Compound & Space group & Method & Atomic volume [Å^3/atom] & experiment \\
\hline
SrAuSn & No. 129 & r2SCAN & 28 & SrAuSn (Pnma): volume = 25.91 Å³/atom (diffraction) \\